With r2SCAN+D4, we obtain for a sheet of Bi3SbSeTe5 (Pm) (2 layers) (remark: doubtful) a valence band maximum below the vacuum level of 5.00 eV.

With DFT (LDA), we obtain for the (110) surface of zinc-blende ZnSe (F-43m) (6.0 Å film) a valence band maximum below the vacuum level of 5.90 eV. Experiment gives the (110) surface of ZnSe (F-43m) an ionisation energy of 6.82 eV ((110) face).